[r²SCAN] Fe9ScY2 (R-3m, #166): V/N = 15.3 Å³/atom
[r2SCAN+rVV10] NaC3H2O3N3·H2O (P-1, #2): V/N = 9.4 Å³/atom; vs experiment: volume 9.97 Å³/atom (296 K, diffraction)